First-principles data

Task: estimate the r2SCAN+D3(BJ) result for a 2D slab of SnGa$_2$I$_6$ [R3] (4 layers thick).
Answer: calculated band gap 2.3 eV

Q: What does DFT-PBEsol give for Al$_2$CaBa$_2$P$_4$ [C2/m]?
A: The shear modulus (Hill average) is 31.14 GPa, the Young's modulus (Hill average) is 77.57 GPa and the Poisson's ratio (Hill average) is 0.245.

Task: estimate the DFT-PBEsol result for FeCo3 [I4/mmm].
Answer: calculated band gap 0.0 eV

Task: estimate the DFT (r2SCAN) result for Au$_2$RhY [I$\bar{4}$m2].
Answer: formation energy -0.7 eV per atom

Task: estimate the hybrid DFT (HSE06) result for Ag$_3$SiTe$_4$ [Pmn2$_1$].
Answer: density of states within about 0.4 eV of the Fermi level 0.416 states/eV per atom

Task: estimate the DFT-PBEsol result for the (001) facet of In$_4$BaGe$_2$ [P4$_2$/mnm] (8.9 Å thick).
Answer: work function 3.8 eV

Q: What does DFT (r2SCAN) give for In$_3$Hg$_2$Li$_3$SeS$_7$ [P1]?
A: The formation energy is -0.9 eV per atom.

Task: estimate the vdW-DF3-opt1 result for the (100) facet of Os$_2$YSi$_2$ [I4/mmm] (6.2 Å thick).
Answer: density of states within about 0.2 eV of the Fermi level 0.774 states/eV per atom

Task: estimate the r2SCAN+D3(BJ) result for the (100) facet of InCu$_8$ [I4/mmm] (15.5 Å thick).
Answer: work function 4.3 eV

Q: What does PET-OMAD-S (machine-learned potential) give for the (001) facet of sodium hydride [Fm$\bar{3}$m] (9.6 Å thick)?
A: The surface energy is 0.2 J/m².

Q: What does DFT (r2SCAN) give for ScZrRuIr [F-43m]?
A: The density of states within about 0.4 eV of the Fermi level is 0.298 states/eV per atom.

Task: estimate the DFT-PBEsol result for Ti3Ru [Immm].
Answer: formation energy -0.4 eV per atom

Q: What does hybrid DFT (HSE06) give for the (10$\bar{1}$0) facet of HfMgAs$_2$ [R$\bar{3}$m] (5.5 Å thick) (remark: doubtful: it includes the strain energy of another functional's geometry)?
A: The surface energy is 1.1 J/m².

Task: estimate the optB86b-vdW result for ordered Zr$_{0.25}$Ti$_{0.75}$N [Cmmm].
Answer: density of states within about 0.4 eV of the Fermi level 0.427 states/eV per atom

Q: What does DFT (LDA) give for Au substituting for V (12-fold site) in V5Se4 [I4/m] (1 in 15)?
A: The density of states within about 0.4 eV of the Fermi level is 0.846 states/eV per atom.

Q: What does DFT (r2SCAN) give for the (11$\bar{2}$0) facet of PdHf$_2$P$_2$ [P6$_3$/mmc] (7.8 Å thick)?
A: The work function is 4.3 eV.

Q: What does hybrid DFT (HSE06) give for TlNa$_2$PO$_4$ [I$\bar{4}$2m]?
A: The calculated band gap is 4.7 eV.

Task: estimate the DFT (r2SCAN) result for In$_3$Ag$_3$Mg [R$\bar{3}$].
Answer: density of states within about 0.4 eV of the Fermi level 0.255 states/eV per atom

Task: estimate the PBEsol+SOC result for the (100) surface of UPS [P4/nmm] (3.7 Å film).
Answer: surface energy 1.2 J/m²

Task: estimate the MVS result for the (110) facet of vanadium nitride [I4$_1$md] (7.5 Å thick).
Answer: ionization potential 3.0 eV

Task: estimate the DFT (r2SCAN) result for a neutral vacancy on the Na sublattice (V_Na) (site 2 of 2) in ScNa2KBr6 [R3] (40-atom supercell, elemental reference states).
Answer: formation energy 4.6 eV

Task: estimate the hybrid DFT (HSE06) result for cesium manganese bromide [P6$_3$/mmc] (remark: not the ground state).
Answer: volume 35 Å³ per atom
Experimentally, it has a volume of 32.76 Å³/atom (diffraction).

Task: estimate the r2SCAN+rVV10 result for the (110) surface of LiNi2Si [Fm-3m] (9.7 Å film).
Answer: calculated band gap 0.0 eV

Q: What does hybrid DFT (HSE06) give for the point defect Zn$_\text{Nb}$ in A15 InNb$_3$ (1 out of 24)?
A: The density of states within about 0.4 eV of the Fermi level is 0.826 states/eV per atom.

Q: What does DFT (r2SCAN) give for the point defect Rh$_\text{Ni}$ in hexagonal perovskite barium nickelate (1 out of 6)?
A: The net spin moment of the cell is 1 μB and the largest spin moment on one atom is 0.609 μB.

Q: What does hybrid DFT (HSE06) give for the (11$\bar{2}$0) facet of PdIr$_2$Fe [R3m] (5.4 Å thick) (remark: doubtful)?
A: The work function is 4.8 eV.

Q: What does optB86b-vdW give for In$_2$Sc$_3$YN$_6$ [P3m1]?
A: The calculated widest gap near the Fermi level is 0.523 eV and the calculated gap between filled and empty levels is 0.523 eV.

Task: estimate the DFT (r2SCAN) result for the point defect V$_\text{In}^{0}$ in InBa$_5$Si$_2$ [I4/mcm] (calculated in a cell of 32 atoms).
Answer: mean outward shift of the defect site's first shell of neighbours 0.031 Å and largest shift of a host atom 0.320 Å

Q: What does HSEsol give for the (110) facet of NiCoFe$_3$Mn [P4mm] (3.5 Å thick) (remark: doubtful)?
A: The spin polarisation near the Fermi level is -24.58 %.

Task: estimate the hybrid DFT (HSE06) result for AlV$_4$C$_2$P [P$\bar{6}$m2].
Answer: calculated band gap 0.0 eV

Task: estimate the DFT (r2SCAN) result for the (010) facet of Zn$_2$Fr$_2$Te$_3$ [C2/m] (8.9 Å thick) (remark: doubtful: the cells may differ in a second way, such as a distortion that only some of them made, so their differences needn't come from the stated change).
Answer: ionization potential 4.5 eV

Task: estimate the PET-MAD-S 1.6 (machine-learned potential) result for Ge substituting for Al in RuAl2 [I4/mmm] (1 in 32).
Answer: substitution energy 1.1 eV